Computed values

compound	symmetry	measured	method	remark	result
monoclinic IrTeI	P2₁/m	-	HSE06	-	calculated least direct gap 1.57 eV; calculated band gap with spin-orbit coupling 1.29 eV
tetragonal CuSr₂TeO₆	I4/m	-	GGA-PBE	-	calculated least direct gap 0.87 eV
LiBeGeO3	P-1	-	HSE06	-	calculated least direct gap 5.51 eV; density 3.44 g/cm³; energy above competing phases 36 meV/atom
orthorhombic Be₄CaBaN₄	Cccm	-	HSE06	-	calculated least direct gap 2.97 eV
VReCl6	P-31m	-	r2SCAN+U+rVV10	-	calculated least direct gap 0.94 eV
orthorhombic Sr₂TaO₆B	Cmcm	-	HSE06	-	calculated least direct gap 5.51 eV
orthorhombic MnO₃Cl	Cmc2₁	-	HSE06	-	calculated least direct gap 2.97 eV
trigonal GaSi₄P	P3m1	-	HSE06	-	calculated least direct gap 2.02 eV
rhombohedral GaBiO₃	R3̄	-	HSE06	-	calculated least direct gap 4.39 eV
tetragonal NbAgRb₂S₄	I4̄	-	r2SCAN+rVV10	-	calculated least direct gap 1.41 eV
cubic LiPF₆	Fm3̄m	LiPF6 (R-3): density 2.84 g/cm³	PBE0	-	calculated least direct gap 11.14 eV; density 2.58 g/cm³; energy above competing phases -61 meV/atom
rhombohedral Ca₃SiN₃	R3̄	-	HSE06	-	calculated least direct gap 1.37 eV
monoclinic Tl₃O₃F	Pm	-	HSE06	-	calculated least direct gap 1.38 eV
monoclinic AlKH₄	C2/c	AlKH4 (phase not stated): density 1.28 g/cm³ (experimental density, tetragonal)	HSE06	-	calculated least direct gap 5.79 eV; density 1.28 g/cm³; energy above competing phases 9 meV/atom
defect chalcopyrite ZnGa2Te4	I-4	band gap 1.35 eV (defect chalcopyrite, 298 K, structure assignment uncertain)	HSE06	-	calculated least direct gap 1.94 eV
rock salt BaS	-	smallest direct gap 3.94 eV (NaCl type, single crystal, 2 K, direct gap at X point)	HSE06	-	calculated least direct gap 3.25 eV
monoclinic FeCoF₆	P2₁/c	-	HSE06	-	calculated least direct gap 4.01 eV; density 3.53 g/cm³
orthorhombic CoY₂TlO₅	Immm	-	HSE06	-	calculated least direct gap 2.33 eV
hexagonal antiperovskite Ba₃SbN	-	-	r2SCAN+rVV10	-	calculated least direct gap 1.05 eV
trigonal CaAlCH	P3m1	-	HSE06	-	calculated least direct gap 2.42 eV; density 2.60 g/cm³
orthorhombic FeAsO₄	Imma	-	r2SCAN+U	-	calculated least direct gap 2.23 eV
orthorhombic GeSiS₄	I222	-	HSE06	-	calculated least direct gap 3.50 eV
spinel Hf₃N₄	-	Hf3N4 (I-43d): band gap 1.8 eV (at an unstated temperature, by x-ray absorption and emission)	GGA-PBE	-	calculated least direct gap 1.08 eV
Si9Sb	P2/m	-	HSE06	-	calculated least direct gap 0.92 eV
monoclinic V₂KO₅	Cc	-	HSE06	-	calculated least direct gap 3.16 eV
clinopyroxene MnGeO₃	-	-	r2SCAN+U	-	calculated least direct gap 1.85 eV
Ca2RuH6	Fm-3m	-	r²SCAN	-	calculated least direct gap 2.83 eV
AgAuCl4	P21/c	-	HSE06	-	calculated least direct gap 1.78 eV
trigonal Cs₃Cm₂Br₉	P3̄m1	-	r2SCAN+rVV10	-	calculated least direct gap 3.60 eV
monoclinic NiNd₂KO₅	P2₁/c	-	r2SCAN+U	4f levels left out	calculated least direct gap 1.22 eV
monoclinic Na₂SiSe₃	C2/m	-	HSE06	-	calculated least direct gap 2.68 eV
monoclinic BeCs₂Cl₄	P2₁/m	-	HSE06	-	calculated least direct gap 6.64 eV